First-principles data

When Mn2SiO4 olivine is calculated with SCAN, the elastic constant C33 is 258 GPa, the elastic constant C44 is 48.7 GPa and the elastic constant C66 is 39.9 GPa.
When NaSb (space group P21/c) is calculated with r²SCAN+rVV10, the volume is 29.2 Å³ per atom. When NaSb (P21/c) is measured, the volume is 29.80 Å³/atom (diffraction).
We ran G0W0@PBE on orthorhombic NbAgO3 (space group Pbcm) (r2SCAN-optimized structure) and found that its calculated least direct gap is 3.33 eV. In experiments on NbAgO3 (Pbcm), the band gap is 2.8 eV (polycrystal, UV-vis absorption).
We ran optB88-vdW on monoclinic Mo2S3 (space group P21/m) and found that its formation energy is -0.80 eV per atom. Experiment gives it a formation enthalpy of -98 kcal/mol (298 K).
When NaBH4 (space group P42/nmc) is calculated with rev-vdW-DF2, the bulk modulus is 21 GPa. In experiments on it, the bulk modulus is 22.2 GPa (tetragonal).
We ran HSE06 hybrid DFT on monoclinic Pb3BiP3O12 (space group Cc) and found that its formation energy is -1.96 eV per atom.
We ran B3LYP on orthorhombic Cs2Ba3P4O14 (space group P212121) and found that its formation energy is -2.81 eV per atom.
We ran vdW-DF2 on cubic Li2O (space group Fm-3m) and found that its elastic constant C33 is 204 GPa, its elastic constant C44 is 56.8 GPa and its elastic constant C66 is 56.8 GPa. Measurements on it find a C44 of 59 GPa (300 K, inelastic neutron scattering).
When beta-KBH4 is calculated with GGA-PBEsol, the volume is 11.7 Å³ per atom. When KBH4 (P42/nmc) is measured, the volume is 12.01 Å³/atom (diffraction).
We ran LAK on cubic Laves phase Rh2Y and found that its volume is 18.5 Å³ per atom. As measured, Rh2Y (Fd-3m) has a volume of 17.49 Å³/atom (diffraction).
We ran HSE06 hybrid DFT on chromite (Cr2FeO4) (remark: in its own antiferromagnetic order) and found that its net magnetic moment is 0.00 μB per atom. In the lab, Cr2FeO4 (Fd-3m) shows a saturation moment per atom of 0.12 μB (spinel, 4.2 K, at 10 kOe).
We ran G0W0@PBE on cubic Tm2S3 (space group Ia-3) (r2SCAN-optimized structure) (remark: 4f levels left out) and found that its calculated least direct gap is 3.62 eV.
We ran PET-OMAD, Reuss's bound at 300 K, on a structure that the potential relaxed and DFT didn't on C15 Al2Ca (space group Fd-3m) and found that its bulk modulus is 53 GPa. Measurements on it find a bulk modulus of 47 GPa.
We ran r²SCAN0 on trigonal Nb4Sr5O15 (space group P-3c1) (remark: of the electrons alone, at long wavelengths) and found that its refractive index is 2.01 and its birefringence is 0.120.
When rock-salt LaN (space group Fm-3m) is calculated with r²SCAN0, the calculated least direct gap is 1.63 eV.
We ran DFT-LDA on cubic Al2Co3Si3O12 (space group Ia-3d) and found that its formation energy is -2.41 eV per atom.